Computed values

Calculations on ordered Mg$_{0.75}$Hg$_{0.25}$S (space group Pmn2$_{1}$) with r2SCAN (remark: without LO-TO splitting) yield a highest zone-center phonon frequency of 357 cm⁻¹.
With r2SCAN, we obtain for CuSr$_{2}$BaF$_{8}$ (space group P$\bar{1}$) (remark: without LO-TO splitting) a highest zone-center phonon frequency of 492 cm⁻¹.
Calculations on WO$_{2}$ (tungsten dioxide) (space group P4$_{2}$/mnm) with r2SCAN+U (remark: without LO-TO splitting) yield a highest zone-center phonon frequency of 658 cm⁻¹.
Calculations on InBi$_{2}$O$_{4}$F (space group C2/m) with r2SCAN (remark: without LO-TO splitting) yield a highest zone-center phonon frequency of 516 cm⁻¹.
With r2SCAN+U, we obtain for Mn2Pt2O7 (space group Fd-3m) (remark: without LO-TO splitting) a highest zone-center phonon frequency of 768 cm⁻¹.
Calculations on GdOCl (space group P4/nmm) with r2SCAN (remark: without LO-TO splitting) yield a highest zone-center phonon frequency of 497 cm⁻¹.
With r2SCAN, we obtain for K$_{2}$CaC$_{2}$O$_{6}$ (space group R$\bar{3}$m) (remark: without LO-TO splitting) a highest zone-center phonon frequency of 1432 cm⁻¹. Experiment gives it a highest zone-centre phonon of 1401 cm⁻¹ (Raman spectroscopy).
With r2SCAN+rVV10, we obtain for rock-salt LaP (space group Fm-3m) (remark: without LO-TO splitting) a highest zone-center phonon frequency of 163 cm⁻¹.
Calculations on Ir$_{2}$ZnSe$_{4}$ (space group Fd$\bar{3}$m) with r2SCAN (remark: without LO-TO splitting) yield a highest zone-center phonon frequency of 250 cm⁻¹.
Calculations on NiP$_{2}$O$_{6}$ (nickel metaphosphate) (space group C2/c) with r2SCAN+U (remark: without LO-TO splitting) yield a highest zone-center phonon frequency of 1267 cm⁻¹.
Calculations on BaP$_{8}$ (space group P$\bar{1}$) with r2SCAN (remark: without LO-TO splitting) yield a highest zone-center phonon frequency of 492 cm⁻¹.
With r2SCAN+rVV10, we obtain for NaGaCl$_{4}$ (sodium tetrachlorogallate) (space group P2$_{1}$2$_{1}$2$_{1}$) (remark: without LO-TO splitting) a highest zone-center phonon frequency of 395 cm⁻¹.
Calculations on NbN (niobium mononitride) (space group Fm$\bar{3}$m) with r2SCAN (remark: has imaginary modes; without LO-TO splitting) yield a highest zone-center phonon frequency of 384 cm⁻¹.
Calculations on MnGa$_{2}$Se$_{4}$ (manganese gallium selenide) (space group I$\bar{4}$2m) with r2SCAN (remark: without LO-TO splitting) yield a highest zone-center phonon frequency of 270 cm⁻¹. Experiment gives MnGa2Se4 (I-4) a highest zone-centre phonon of 255.3 cm⁻¹ (single crystal, 295 K, polarised Raman).
Calculations on ScAgS$_{2}$ (space group C2/m) with r2SCAN (remark: without LO-TO splitting) yield a highest zone-center phonon frequency of 354 cm⁻¹.
With r2SCAN, we obtain for zinc blende Sn$_{0.5}$Ge$_{0.5}$ (remark: without LO-TO splitting) a highest zone-center phonon frequency of 236 cm⁻¹.
With r2SCAN, we obtain for KAgO (space group I4/mmm) (remark: without LO-TO splitting) a highest zone-center phonon frequency of 502 cm⁻¹.
Calculations on In$_{2}$ZnGeN$_{4}$ (space group I$\bar{4}$2m) with r2SCAN (remark: without LO-TO splitting) yield a highest zone-center phonon frequency of 698 cm⁻¹.
Calculations on Ho2O2S (space group P-3m1) with r2SCAN (remark: without LO-TO splitting) yield a highest zone-center phonon frequency of 482 cm⁻¹.
With r2SCAN, we obtain for Al$_{2}$O$_{3}$ (aluminium oxide) (space group C2/m) (remark: without LO-TO splitting) a highest zone-center phonon frequency of 917 cm⁻¹. Measurements on Al2O3 (corundum, R-3c) find a highest zone-centre phonon of 751 cm⁻¹ (ceramic, Raman backscattering).
With r2SCAN+rVV10, we obtain for ZrCa$_{6}$Se$_{8}$ (space group Fm$\bar{3}$m) (remark: without LO-TO splitting) a highest zone-center phonon frequency of 267 cm⁻¹.
Calculations on Tl$_{5}$K$_{3}$Br$_{8}$ (space group R$\bar{3}$m) with r2SCAN+rVV10 (remark: without LO-TO splitting) yield a highest zone-center phonon frequency of 136 cm⁻¹.
With r2SCAN, we obtain for MnGa2S4 (space group C2/c) (remark: without LO-TO splitting) a highest zone-center phonon frequency of 438 cm⁻¹.
With r2SCAN+U, we obtain for NiMn4O8 (space group C2/m) (remark: without LO-TO splitting) a highest zone-center phonon frequency of 646 cm⁻¹.
With r2SCAN, we obtain for olivine-type YNaGeO$_{4}$ (remark: without LO-TO splitting) a highest zone-center phonon frequency of 839 cm⁻¹.
Calculations on CHKN2 (space group P212121) with r2SCAN+rVV10 (remark: without LO-TO splitting) yield a highest zone-center phonon frequency of 3310 cm⁻¹.
With r2SCAN, we obtain for Ni$_{4}$B$_{3}$ (space group Pnma) (remark: without LO-TO splitting) a highest zone-center phonon frequency of 783 cm⁻¹.
Calculations on BaSi7P10 (space group P1) with r2SCAN (remark: without LO-TO splitting) yield a highest zone-center phonon frequency of 521 cm⁻¹.
Calculations on ZrF$_{4}$ (zirconium fluoride) (space group P$\bar{1}$) with r2SCAN (remark: without LO-TO splitting) yield a highest zone-center phonon frequency of 618 cm⁻¹.
With r2SCAN+rVV10, we obtain for Ge$_{4}$As$_{2}$Te$_{7}$ (space group R$\bar{3}$m) (remark: has imaginary modes; without LO-TO splitting) a highest zone-center phonon frequency of 190 cm⁻¹.
With r2SCAN+U, we obtain for Mn$_{5}$Sr$_{5}$O$_{13}$ (space group P4/m) (remark: without LO-TO splitting) a highest zone-center phonon frequency of 685 cm⁻¹.
With r2SCAN+U, we obtain for ScCoCa$_{3}$O$_{6}$ (space group R$\bar{3}$c) (remark: without LO-TO splitting) a highest zone-center phonon frequency of 646 cm⁻¹.